{"formula": "ordered Mg0.2Zn0.8O", "sg": "P3m1, trigonal", "case": "P3m1 chemical order, 10% hetero-pairs", "xc": "DFT (PBEsol)", "density [g/cm³]": 5.121, "mean distance to the nearest neighbour [Å]": 1.973, "lattice constant a [Å]": 3.247, "lattice constant c [Å]": 25.98}
{"formula": "ε-HfH2", "sg": "I4/mmm, tetragonal", "xc": "DFT (PBE)", "density [g/cm³]": 11.43, "mean distance to the nearest neighbour [Å]": 2.051, "lattice constant a [Å]": 3.493, "lattice constant c [Å]": 4.299, "mean distance from the Hf site to its 8 nearest neighbours [Å]": 2.051, "measured": "density 11.4 g/cm³ (tetragonal, 298 K), a = 4.882 Å (tetragonal, 298 K, face-centred tetragonal cell)"}
{"formula": "NaVO2", "sg": "C2/m, monoclinic", "xc": "DFT (PBEsol)", "density [g/cm³]": 4.396, "mean distance to the nearest neighbour [Å]": 2.087, "lattice constant a [Å]": 5.072, "lattice constant b [Å]": 2.905, "lattice constant c [Å]": 5.700, "β of the conventional cell [°]": 107.6, "measured": "a = 5.222, b = 2.975, c = 5.649 Å (powder, 20 K, diffraction, on the paper's own axes)"}
{"formula": "BaSnTi2O6", "sg": "I4mm", "xc": "DFT (PBE)", "density [g/cm³]": 5.036, "mean distance to the nearest neighbour [Å]": 1.999, "lattice constant a [Å]": 5.438, "lattice constant c [Å]": 9.985, "mean distance from the Sn site to its 12 nearest neighbours [Å]": 2.886}
{"formula": "Al6Sb5Bi", "sg": "P-4m2, tetragonal", "xc": "DFT (PBE)", "density [g/cm³]": 4.425, "mean distance to the nearest neighbour [Å]": 2.705, "lattice constant a [Å]": 4.429, "lattice constant c [Å]": 18.74, "mean distance from the Al site to its 4 nearest neighbours [Å]": 2.710}
{"formula": "indite (FeIn2S4)", "case": "+1.2% axial strain in the [001] direction", "xc": "DFT (PBEsol)", "density [g/cm³]": 4.731, "mean distance to the nearest neighbour [Å]": 2.380, "shortest distance from Fe to its first shell of neighbours [Å]": 2.285, "longest distance from Fe to its first shell of neighbours [Å]": 2.285, "mean transverse strain [%]": -0.422, "measured": "unstrained FeIn2S4 (indite, Fd-3m): density 4.59 g/cm³"}
{"formula": "TaSiGe2", "sg": "P3m1, trigonal", "xc": "DFT (PBE)", "density [g/cm³]": 6.318, "mean distance to the nearest neighbour [Å]": 2.458, "lattice constant a [Å]": 3.885, "lattice constant c [Å]": 21.37, "mean distance from the Ta site to its 4 nearest neighbours [Å]": 2.564}
{"formula": "CoVN2", "sg": "R-3m, rhombohedral", "xc": "DFT (PBE)", "density [g/cm³]": 6.733, "mean distance to the nearest neighbour [Å]": 2.036, "lattice constant a [Å]": 2.926, "lattice constant c [Å]": 13.76, "mean distance from the Co site to its 6 nearest neighbours [Å]": 2.031}
{"formula": "ordered CaSe0.5Te0.5", "sg": "R3m, rhombohedral", "xc": "DFT (r2SCAN)", "density [g/cm³]": 2.998, "mean distance to the nearest neighbour [Å]": 2.903, "lattice constant a [Å]": 4.804, "lattice constant c [Å]": 23.84, "mean distance from the Ca site to its 4 nearest neighbours [Å]": 2.958}
{"formula": "AgPd2AuSb2", "sg": "P3m1, trigonal", "xc": "DFT (PBEsol)", "density [g/cm³]": 11.60, "mean distance to the nearest neighbour [Å]": 2.820, "lattice constant a [Å]": 4.647, "lattice constant c [Å]": 5.827, "mean distance from the Sb site to its 14 nearest neighbours [Å]": 3.067}
{"formula": "CoNiSn4", "sg": "R-3m", "xc": "DFT (LDA)", "density [g/cm³]": 8.698, "mean distance to the nearest neighbour [Å]": 2.623, "lattice constant a [Å]": 4.305, "lattice constant c [Å]": 21.14, "mean distance from the Sn site to its first shell of neighbours [Å]": 2.806}
{"formula": "CuIn", "sg": "P-3m1", "xc": "DFT (r2SCAN)", "density [g/cm³]": 7.881, "mean distance to the nearest neighbour [Å]": 2.559, "lattice constant a [Å]": 3.305, "lattice constant c [Å]": 7.945, "mean distance from the Cu site to its 6 nearest neighbours [Å]": 2.559}
{"formula": "PbSrTi2O6", "sg": "Pmm2, orthorhombic", "xc": "DFT (PBE)", "density [g/cm³]": 5.811, "mean distance to the nearest neighbour [Å]": 1.992, "lattice constant a [Å]": 3.813, "lattice constant b [Å]": 7.668, "lattice constant c [Å]": 4.756, "mean distance from the Ti site to its 6 nearest neighbours [Å]": 2.114}
{"formula": "Heusler MnCo2Sb", "sg": "Fm-3m, cubic", "xc": "DFT (PBEsol)", "density [g/cm³]": 9.386, "mean distance to the nearest neighbour [Å]": 2.567, "lattice constant a [Å]": 5.929, "mean distance from the Sb site to its 8 nearest neighbours [Å]": 2.567}
{"formula": "AlSb", "sg": "F-43m", "case": "+3% uniaxial strain along [001]", "xc": "DFT (PBEsol)", "density [g/cm³]": 4.192, "mean distance to the nearest neighbour [Å]": 2.676, "shortest distance from Sb to its first shell of neighbours [Å]": 2.676, "longest distance from Sb to its first shell of neighbours [Å]": 2.676, "mean transverse strain [%]": -0.946, "measured": "unstrained AlSb (F-43m): density 4218 kg/m³ (298 K)"}
{"formula": "Ta3Sb2", "sg": "R-3m, rhombohedral", "xc": "DFT (r2SCAN)", "density [g/cm³]": 12.31, "mean distance to the nearest neighbour [Å]": 2.866, "lattice constant a [Å]": 5.835, "lattice constant c [Å]": 21.58, "mean distance from the Ta site to its 11 nearest neighbours [Å]": 2.934}
{"formula": "ordered AlAs0.5P0.5", "sg": "Imm2, orthorhombic", "xc": "DFT (PBEsol)", "density [g/cm³]": 3.889, "mean distance to the nearest neighbour [Å]": 2.556, "lattice constant a [Å]": 3.401, "lattice constant b [Å]": 3.511, "lattice constant c [Å]": 11.43, "mean distance from the Al site to its 6 nearest neighbours [Å]": 2.608}
{"formula": "WVSe2Te2", "sg": "P-6m2, hexagonal", "xc": "rev-vdW-DF2", "density [g/cm³]": 7.892, "mean distance to the nearest neighbour [Å]": 2.621, "lattice constant a [Å]": 3.409, "lattice constant c [Å]": 13.54, "mean distance from the V site to its 6 nearest neighbours [Å]": 2.674}
{"formula": "rock-salt BaTe", "sg": "Fm-3m", "xc": "DFT (r2SCAN)", "density [g/cm³]": 4.963, "mean distance to the nearest neighbour [Å]": 3.539, "lattice constant a [Å]": 7.078, "mean distance from the Te site to its 6 nearest neighbours [Å]": 3.539, "measured": "density 5.13 g/cm³ (298 K), a = 7 Å (cF8)"}
{"formula": "Li3Zn", "sg": "Fm-3m", "xc": "DFT (PBEsol)", "density [g/cm³]": 2.257, "mean distance to the nearest neighbour [Å]": 2.741, "lattice constant a [Å]": 6.331, "mean distance from the Zn site to its 8 nearest neighbours [Å]": 2.741}
{"formula": "In3Au5O4", "sg": "C2/m, monoclinic", "xc": "DFT (PBE)", "density [g/cm³]": 9.621, "mean distance to the nearest neighbour [Å]": 2.142, "lattice constant b [Å]": 6.380, "lattice constant c [Å]": 6.257, "β of the conventional cell [°]": 112.9, "mean distance from the Au site to its 2 nearest neighbours [Å]": 2.052}
{"formula": "simple cubic Sn", "xc": "DFT (PBE)", "density [g/cm³]": 6.691, "mean distance to the nearest neighbour [Å]": 3.088, "lattice constant a [Å]": 3.088, "mean distance from the Sn site to its 3 nearest neighbours [Å]": 3.088, "measured": "Sn (white tin, I41/amd): density 7.29 g/cm³ (288 K)"}
{"formula": "Li2Fe3NbO8", "sg": "R-3m, rhombohedral", "xc": "DFT (PBE)", "remark": "not the ground state", "density [g/cm³]": 4.297, "mean distance to the nearest neighbour [Å]": 1.999, "lattice constant a [Å]": 5.988, "lattice constant c [Å]": 15.02, "mean distance from the Fe site to its 6 nearest neighbours [Å]": 2.053}
{"formula": "SmY", "sg": "P4/mmm, tetragonal", "xc": "DFT (PBEsol)", "density [g/cm³]": 6.229, "mean distance to the nearest neighbour [Å]": 3.523, "lattice constant a [Å]": 3.523, "lattice constant c [Å]": 5.140, "mean distance from the Y site to its 12 nearest neighbours [Å]": 3.560}